First-principles data

tetragonal O<sub>3</sub>PbTi by mBEEF (remark: doubtful: it relaxed to a cell whose proportions differ from the given one's by over 8%) -> average volume per atom 14.0 Å^3/atom [experiment: volume = 12.68 Å³/atom (298 K, diffraction)]
AgF<sub>4</sub>Mg in P2<sub>1</sub>/c, #14, neutral interstitial H (H<sub>i</sub>), supercell size: 24 atoms by HSE12 -> density of states N(E) averaged over approximately E<sub>F</sub> ± 0.4 eV 0.182 states/eV per atom
AgAu<sub>7</sub>CuSn<sub>2</sub> in Cm, #8 by PBEsol (remark: doubtful: the cell and its end members may not have kept one structure) -> mixing energy relative to Au<sub>8</sub>CuSn<sub>2</sub> and Ag<sub>8</sub>CuSn<sub>2</sub> in the C2/m structure -9.454 meV per atom
Mo<sub>4</sub>Pd<sub>7</sub>Pt in C2, #5 by PBEsol -> average volume per atom 14.6 Å^3/atom
InPd<sub>14</sub>Zr in P4/mmm, #123, neutral Pd vacancy defect (VPd) (site 1 of 5), supercell size: 32 atoms by r2SCAN+D3(BJ)-ATM -> density of states N(E) averaged over approximately E<sub>F</sub> ± 0.4 eV 0.980 states/eV per atom
Co<sub>4</sub>Pt<sub>3</sub>Rh in C2/m, #12 by PBEsol -> ΔH<sub>f</sub> 0.00 eV per atom
I<sub>6</sub>RbScTl<sub>2</sub> in R3, #146, neutral I vacancy defect (VI) (site 2 of 2), 30-atom simulation cell, with respect to the elemental phases by PBEsol -> defect formation energy 2.61 eV
TeZr in P-6m2, #187, Zr-site Ta (TaZr), 1 out of 18 by PBEsol -> substitutional energy 2.27 eV